| Formula | Space group | System | experiment | Theory | Remark | Result |
|---|---|---|---|---|---|---|
| VMoN₂ | P-3m1 | - | - | DFT (LDA) | - | V/N 9 Å3/atom |
| SnGe₂SeTe₂ | P3m1 | (11-20) surface, 6.3 Å film | - | HSE06@PBE | - | E_vac − E_VBM 5.1 eV |
| hafnium oxysulfide (HfOS) | P2₁3 | - | a = 5.682 Å (single crystal, X-ray diffraction) | DFT-PBEsol | - | unit cell dimension a 5.648 Å; ρ 8.354 g/cm³; ⟨dNN⟩ 2.233 Å; smallest interatomic separation 2.064 Å |
| Y2Sc2InN5 | C2/m | (100) surface, 4.8 Å film | - | DFT (LDA) | doubtful: it includes the strain energy of another functional's geometry | surface energy per unit area 3.2 J m-2 |
| Hf₂GeSiO₈ | I-4 | point defect Ta(Hf) (site 1 of 2), 1 in 4 | - | LAK | - | cell spin magnetic moment 1 μB; largest local magnetic moment (spin contribution) 0.753 μB |
| AuLaO2 | P63/mmc | Hg substituting for La, 1 in 8 | - | DFT-PBEsol | - | largest local magnetic moment (spin contribution) 0.073 μB |
| LiCd | R-3m | - | - | PBE+D3 | - | calculated E_gap 0.0 eV |
| SnPbGe₂Se₄ | Pm | - | - | rVV10 | - | average distance from Sn to its 3 nearest neighbors 2.867 Å; average distance from Pb to its 3 nearest neighbors 2.957 Å |
| niobium monophosphide (NbP) | I4₁md | (110) surface, 8.2 Å film | - | DFT-PBE | doubtful: it includes the strain energy of another functional's geometry | surface energy per unit area 2.2 J m-2 |
| Ta3Nb3C2N4 | Cm | - | - | DFT-PBEsol | - | average DOS within approximately ±0.4 eV of the Fermi level 0.245 states/eV per atom |
| dilithium carbonate (Li₂CO₃) | C2/m | - | - | DFT-PBE | - | conduction-band effective mass 1.70 m_0 |
| Hf₃Zr | Pmm2 | - | - | DFT-r2SCAN | - | average DOS within approximately ±0.4 eV of the Fermi level 0.821 states/eV per atom |
| TiSnO₄ | I-4m2 | point defect Ga(Sn), 1 in 5 | - | MACE-MPA-0+D3(BJ) (machine-learned potential) | - | substitution energy 0.6 eV |
| rutile (titanium(IV) oxide) | - | (110) surface, 9.7 Å film | TiO2 (rutile, P42/mnm): mean surface energy 2.2 J/m² (calorimetry) | PET-OMat-S (machine-learned potential) | - | surface energy per unit area 0.7 J m-2 |
| YInSc₂N₄ | Pmm2 | - | - | DFT-r2SCAN | - | calculated E_gap 1.2 eV |
| D022 niobium trialuminide | I4/mmm | (100) surface, 7.7 Å film | - | DFT-PBE | - | work function φ 4.5 eV |
| TiGeO₄ | Cmmm | (010) surface, 6.4 Å film | - | DFT-PBEsol | - | surface energy per unit area 0.7 J m-2 |
| Al8Se7S | Cm | Si substituting for Al (site 8 of 8), 1 in 16 | - | DFT (LDA) | doubtful: it includes the strain energy of another functional's geometry | substitution energy 1.8 eV |
| Ga₄Al₂As₅P | P1 | - | - | MS2 | doubtful: it includes the strain energy of another functional's geometry | formation enthalpy -0.4 eV atom⁻¹ |
| B1 tantalum(IV) carbide | - | (001) surface, 9.0 Å film | TaC (phase not stated): mean surface energy 1.29 J/m² (1373 K) | DFT-PBE | - | surface energy per unit area 1.5 J m-2 |
| Li₂HOI | Pnma | - | volume 19.12 Å³/atom (diffraction) | MACE-MPA-0 (machine-learned potential) | - | V/N 20 Å3/atom |
| K₂Mg₂SbAs | C2/c | point defect Se(As), 1 in 4 | - | DFT-PBEsol | doubtful | substitution energy -0.1 eV |
| MoCrSiGe | P2₁ | (001) surface, 14.5 Å film | - | MACE-MPA-0 (machine-learned potential) | - | surface energy per unit area 2.5 J m-2 |
| MnZnS2 | Cm | Mg substituting for Zn, 1 in 8 | - | DFT-PBE | - | unit cell dimension a 6.652 Å; b 3.894 Å; lattice parameter c 6.785 Å; average bond length at the dopant site (4 nearest neighbors) 2.449 Å; volumetric strain based on volume per atom 0.899 % |